Computed values

## BaSr2O4 (space group I4/mmm)
HSE06 results
calculated smallest valence-to-conduction band separation at the same k-point: 3.47 eV
density ρ: 5.20 g/cm³
energy above the lowest-energy combination of other phases: 49 meV atom⁻¹

## Be3SeS2 (space group Imm2)
HSE06 results
calculated smallest valence-to-conduction band separation at the same k-point: 3.76 eV
calculated band gap in the presence of spin-orbit coupling: 3.59 eV
density ρ: 3.11 g/cm³
energy above the lowest-energy combination of other phases: 11 meV atom⁻¹

## AgCuCdSiSe4 (space group I-4)
HSE06 results
calculated smallest valence-to-conduction band separation at the same k-point: 1.41 eV
calculated band gap in the presence of spin-orbit coupling: 1.33 eV
density ρ: 5.38 g/cm³
energy above the lowest-energy combination of other phases: 11 meV atom⁻¹

## HfPt2O6 (space group P-31m)
HSE06 results
calculated smallest valence-to-conduction band separation at the same k-point: 3.41 eV

## SnPbGeTe3 (space group P3m1)
HSE06 results
calculated smallest valence-to-conduction band separation at the same k-point: 0.82 eV

## beryllium tungstate (space group F-43m)
HSE06 results
calculated smallest valence-to-conduction band separation at the same k-point: 6.62 eV
calculated band gap in the presence of spin-orbit coupling: 6.27 eV

## silver niobium oxide (space group Pmc21)
r²SCAN results
calculated smallest valence-to-conduction band separation at the same k-point: 2.32 eV
experiment: AgNbO3 (Pbcm): optical gap = 2.8 eV (roughly, at an unstated temperature, by optical absorption, on a polycrystal)

## GeNb2O6 (space group C2/c)
HSE06 results
calculated smallest valence-to-conduction band separation at the same k-point: 2.79 eV

## AgSr2Sb (space group Fm-3m)
HSE06 results
calculated smallest valence-to-conduction band separation at the same k-point: 0.39 eV

## GaRbSi7P2 (space group P21/m)
HSE06 results
calculated smallest valence-to-conduction band separation at the same k-point: 1.18 eV
density ρ: 2.89 g/cm³
energy above the lowest-energy combination of other phases: 34 meV atom⁻¹

## Sn6In6LaTl3Te18 (space group R32)
HSE06 results
calculated smallest valence-to-conduction band separation at the same k-point: 0.91 eV

## SnPt2O6 (space group Pm)
HSE06 results
calculated smallest valence-to-conduction band separation at the same k-point: 2.99 eV
density ρ: 8.79 g/cm³
energy above the lowest-energy combination of other phases: 40 meV atom⁻¹

## Si2O3CN2 (space group R32)
HSE06 results
calculated smallest valence-to-conduction band separation at the same k-point: 6.53 eV

## Sn5Te3SeS (space group R3m)
HSE06 results
calculated smallest valence-to-conduction band separation at the same k-point: 0.13 eV

## Be4GeTe5 (space group P3m1)
HSE06 results
calculated smallest valence-to-conduction band separation at the same k-point: 2.27 eV

## AlLaSrGeO6 (space group F-43m)
HSE06 results
calculated smallest valence-to-conduction band separation at the same k-point: 5.33 eV
density ρ: 6.44 g/cm³
energy above the lowest-energy combination of other phases: 57 meV atom⁻¹

## BeZn3Si2O8 (space group C2)
HSE06 results
calculated smallest valence-to-conduction band separation at the same k-point: 5.25 eV

## Mg3La5N7 (space group P63/mmc)
r²SCAN results
calculated smallest valence-to-conduction band separation at the same k-point: 0.50 eV

## ThAsH (space group P-6m2)
HSE06 results
calculated smallest valence-to-conduction band separation at the same k-point: 0.85 eV

## wurtzite cadmium selenide (space group P63mc)
HSE06 results
calculated smallest valence-to-conduction band separation at the same k-point: 1.54 eV
experiment: band gap = 1.7 eV (hexagonal)

## HgCa2Sb2 (space group Cmc21)
HSE06 results
calculated smallest valence-to-conduction band separation at the same k-point: 0.56 eV

## Mg2Ni3O8 (space group C2/m)
r²SCAN+U results
calculated smallest valence-to-conduction band separation at the same k-point: 1.49 eV

## Al2MnSb2Te (space group P3m1)
HSE06 results
calculated smallest valence-to-conduction band separation at the same k-point: 1.97 eV

## FeB4 (space group P42/nmc)
HSE06 results
calculated smallest valence-to-conduction band separation at the same k-point: 2.58 eV